Simulation summary

Task: estimate the DFT-r2SCAN result for Zr2Co (I4/mcm).
Answer: cell volume per atom 18 Å3/atom
As measured, Zr2Co (I4/mcm) has a volume of 18.62 Å³/atom (diffraction).

Q: What does DFT-r2SCAN give for quaternary Heusler VFeCoAl (F-43m)?
A: The cell volume per atom is 12 Å3/atom.

Q: What does DFT-r2SCAN give for Ca4 Cr1 Fe3 O8 (P-42m)?
A: The cell volume per atom is 12 Å3/atom.

Q: What does DFT-r2SCAN give for B2 ScMg (Pm-3m) (no spin)?
A: The cell volume per atom is 23 Å3/atom.

Q: What does DFT-r2SCAN give for As2 Gd1 Pt2 Sr1 (P-3m1)?
A: The cell volume per atom is 22 Å3/atom.

Q: What does r2SCAN+rVV10 give for In1 Na1 S4 Zn2 (R-3m)?
A: The cell volume per atom is 20 Å3/atom.

Q: What does DFT-r2SCAN give for LaI3 (Cmcm)?
A: The cell volume per atom is 41 Å3/atom.

Task: estimate the r2SCAN+rVV10 result for Cs2ZnMn2Te4 (P42/nnm).
Answer: cell volume per atom 34 Å3/atom

Task: estimate the DFT-r2SCAN result for Hg1 O6 Rb2 Se2 (R-3m).
Answer: cell volume per atom 18 Å3/atom

Q: What does DFT-r2SCAN give for Cu1 Li1 (P4/nmm)?
A: The cell volume per atom is 13 Å3/atom.

Q: What does r2SCAN+rVV10 give for OsSBr7 (P1)?
A: The cell volume per atom is 30 Å3/atom.

Task: estimate the r2SCAN+rVV10 result for CsLuHf2O6 (P-1).
Answer: cell volume per atom 17 Å3/atom